First-principles data

DFT (PBEsol) run on Ga4Bi3N (Pm-3m) finished: calculated bandgap energy = 0.00 eV
DFT (PBEsol) run on tetragonal AuPbSeF (P4/nmm, no. 129), lattice fixed to that of AgPbSeF finished: reciprocal of the direction-averaged inverse hole effective mass = 0.333 m_e, VRH shear modulus G = 22.67 GPa, Hill-averaged Young's modulus = 61.44 GPa, elastic constant C11 = 110.7 GPa, elastic constant C12 = 60.52 GPa
r2SCAN meta-GGA run on rhombohedral Zr₃Ta₄C₇ (R3m, no. 160), (0001) in-plane biaxial strain of -4.5% finished: cell volume per atom = 11.2 Å3/atom
HSE06+D3 run on orthorhombic CBrN (Imm2, no. 44) finished: electron effective mass = 0.74 m_e
PBEsol+SOC run on tetragonal TiNi₅As (P4/mmm, no. 123) finished: calculated bandgap energy = 0.00 eV
PBEsol+D3(BJ) run on orthorhombic CO₂ (carbon dioxide) (Pnma, no. 62), at a pressure of 2 GPa finished: cell volume per atom = 12.1 Å3/atom [observed: CO2 (Pa-3) at ambient pressure: volume = 14.82 Å³/atom (150 K, diffraction)]
r²SCAN+D3(BJ) run on triclinic ordered SnS₁.₅Se₀.₅ (P1̄, no. 2), (001) in-plane biaxial strain of -1.2% finished: longest center-to-vertex distance in the Se coordination polyhedron = 2.690 Å, out-of-plane strain ε_⊥ for the (001) orientation = 0.581 %
r2SCAN meta-GGA run on tetragonal Al₃B₂As₅ (I4̄m2, no. 119) finished: electron effective mass = 0.34 m_e